rhombohedral InCrF₆ (space group R3̄, #148) by r²SCAN (remark: the magnetic order is undecided) => net magnetic moment 0.38 μB per atom
monoclinic Ni₂SnO₅ (space group C2/m, #12) by r²SCAN+U+rVV10 => net magnetic moment 0.00 μB per atom
orthorhombic bismuth oxide (Bi₂O₃) (space group Cmce, #64) by the learned potential PET-MAD, at its own relaxed structure and not DFT's => volume in a learned potential, at its own relaxed structure 17.30 Å³ per atom, formation energy in a learned potential, at its own relaxed structures -1.226 eV per atom, energy above rivals in a learned potential, at its own relaxed structures 57 meV per atom [experimental value: Bi2O3 (P-421c): volume = 16.91 Å³/atom (diffraction); Bi2O3 (P21/c): formation enthalpy = -570.7 kJ/mol (298 K)]
monoclinic W₅AuBi (space group P2/m, #10) by r²SCAN => formation energy 0.07 eV per atom
rhombohedral Cu₃WO₆ (space group R3̄, #148) by r²SCAN+U => shear modulus 76 GPa, Young's modulus 199 GPa
SrVO3F (space group P21/m) by r²SCAN => volume 15.1 Å³ per atom
trigonal Ru₃Au₅ (space group P3m1, #156) by r²SCAN => volume 16.1 Å³ per atom
triclinic ordered AuGe₀.₅Si₀.₅P (space group P1, #1) by HSE06 => calculated band gap 0.76 eV
tetragonal LiCoMn₂S₄ (space group I4̄2m, #121), (110) surface by r²SCAN => surface energy 0.63 J/m²
Mn4Rh2GaSi (space group P-4m2) by r²SCAN => bulk modulus 141 GPa
hexagonal gallium selenide (GaSe) (space group P6̄m2, #187) by r²SCAN+rVV10 => density 5.04 g/cm³, energy above competing phases -90 meV/atom, cohesive energy 3.54 eV/atom [experimental value: GaSe (hexagonal): density = 5.03 g/cm³ (300 K)]
triclinic Bi₂FePdO₆ (space group P1, #1) by r²SCAN+U+rVV10 => volume 12.8 Å³ per atom
triclinic GdRuO₄ (space group P1̄, #2) by r²SCAN => lead of the best altermagnetic order over the best other -1.1 meV per magnetic atom
Mo2SiO5 (space group R32) by r²SCAN => formation energy -2.28 eV per atom
hexagonal W₄Si₃ (space group P6/mmm, #191) by r²SCAN => volume 13.9 Å³ per atom
hexagonal Hf₂ZrNi₉ (space group P6₃/mmc, #194), (101̄0) surface, NM calculation by r²SCAN => surface energy 2.41 J/m²
hexagonal WCo₃ (space group P6̄m2, #187) by r²SCAN (remark: not an altermagnet) => spin polarisation of a current along its best direction 0.00 %, largest altermagnetic splitting 0.00 eV, mean altermagnetic splitting 0.000 eV
orthorhombic MnNb₂N₃ (space group Cmcm, #63) by r²SCAN => volume 10.5 Å³ per atom
Ag2ZnRuO4 (space group C2/m) by r²SCAN => volume 12.8 Å³ per atom
tetragonal W₃MnSi₈ (space group P4/mmm, #123), double counting: fixed, bands: r2scan, kelvin: 600 by r²SCAN+DMFT at 600 K with a fixed double counting => magnetic ions' share of the states at the poorer edge of the gap by DMFT, taken as 0 if there is no gap or a wide band sets it 0.00 %
SrCaGe2O6 (space group Pmn21) by r²SCANh => volume 10.6 Å³ per atom
tetragonal LuCo (space group I4₁/amd, #141), (103) surface by r²SCAN => surface energy 1.64 J/m²
Cu3O4 (space group I41/a) by r²SCAN => calculated least direct gap 0.33 eV
hexagonal NbFeGe (space group P6̄2m, #189) by r²SCAN => bulk modulus 173 GPa